First-principles data

compound, symmetry, system, functional, remark, result, lab value
Ti-Cd compound TiCd2, P6/mmm, "j: 0.0, double counting: fixed, bands: r2scan, kelvin: 600", "r²SCAN+DMFT at 600 K with J = 0 eV and a fixed double counting, paramagnetic", -, paramagnetic DMFT band gap 0.0 eV; correlation-induced mass enhancement calculated with DMFT 1.22; coefficient of the T-linear electronic heat capacity per formula unit in DMFT 8.4 mJ/(mol K²); largest long-lived local moment along one axis in paramagnetic DMFT 0.16 μ_B; largest single-axis instantaneous local moment from dynamical mean-field theory 1.50 μ_B, -
lanthanum ytterbium nitride (LaYb2N3), P4mm, -, DFT (r2SCAN), the magnetic order is undecided, maximum atomic magnetic moment μ_max 0.83 μ_B; saturation magnetization 0.00 T; abs(P(E_F)) 0.00 %, -
MoFeSi, Ama2, -, DFT (r2SCAN), -, formation energy per atom -0.3 eV per atom, -
Y2ThFe4Rh2Ge2Si4, I4/mmm, -, DFT (r2SCAN), -, cell volume per atom 17 Å³/atom, -
ruthenium vanadium oxide (Ru2VO6), Pnnm, -, r²SCAN+U, -, cell volume per atom 10 Å³/atom, -
Ca5GeP2, P21/c, -, DFT (r2SCAN), -, crystal density 2.54 g cm⁻³; E_coh per atom 3.72 eV per atom, -
Al4As2Se3, I41/amd, -, r²SCAN+rVV10, -, crystal density 3.79 g cm⁻³; formation energy ΔE_cp relative to the most competing phases 21 meV/atom; E_coh per atom 4.05 eV per atom, -
MoMn2C2, Cmcm, (132) surface, DFT (r2SCAN), perhaps lowered by a distortion, E_surf 2.0 J/m2, -
NiSiO4, Cm, -, r²SCAN+U, -, magnetization M 0.1 μ_B/atom, -
ScNi3H, P63/mmc, -, DFT (r2SCAN), -, shear modulus G 72 GPa; elastic modulus (E) 188 GPa, -
holmium oxide chloride, P4/nmm, -, r²SCAN+rVV10, -, formation energy per atom -3.6 eV per atom, "formation enthalpy -996.3 kJ/mol (powder, average of published experimental values)"
ZrRuO4, P21212, -, hybrid DFT (HSE06), -, calculated E_gap 0.4 eV, -
sodium antimony hexafluoride, Ia-3, -, DFT (r2SCAN), -, formation energy per atom -2.7 eV per atom, NaSbF6 (Fm-3m): formation enthalpy -2060 kJ/mol (298 K)
Ca3Mg2As2S2, P21/m, -, DFT (r2SCAN), -, calculated E_g (direct) 1.19 eV, -
FeSi-type cobalt monogermanide, -, -, DFT (r2SCAN), -, compression modulus 153 GPa, -
tungsten gallium silicide (W2GaSi2), P4/nmm, no spin, DFT (r2SCAN), -, formation energy per atom -0.1 eV per atom, -
manganese vanadium telluride (Mn2VTe5), P-1, -, r²SCAN+rVV10, -, formation energy per atom -0.4 eV per atom, -
sodium tin ruthenium oxide (Na2SnRuO6), P21/c, -, DFT (r2SCAN), -, cell volume per atom 11 Å³/atom, -
calcium zinc tin nitride (CaZnSnN2), Pbcn, -, DFT (r2SCAN), -, crystal density 5.71 g cm⁻³; formation energy ΔE_cp relative to the most competing phases -55 meV/atom; E_coh per atom 3.85 eV per atom, -
Ni2Pd3, R-3m, -, DFT (r2SCAN), -, crystal density 10.69 g cm⁻³; E_coh per atom 4.32 eV per atom; DOS at E_F 0.461 per eV per atom, -
In4C, P-3m1, -, DFT (r2SCAN), -, crystal density 6.27 g cm⁻³; E_coh per atom 3.40 eV per atom; DOS at E_F 0.37 per eV per atom, -
1T-vanadium(IV) selenide, P-3m1, -, r²SCAN+rVV10, -, crystal density 5.63 g cm⁻³; E_coh per atom 4.29 eV per atom; DOS at E_F 0.453 per eV per atom, -
Zr3TaMoTc3C4, P4mm, -, DFT (r2SCAN), -, cell volume per atom 13 Å³/atom, -
bismuth nickel oxide (Bi2NiO5), P-1, -, r²SCAN+U+rVV10, the magnetic order is undecided, magnetization M 0.1 μ_B/atom, -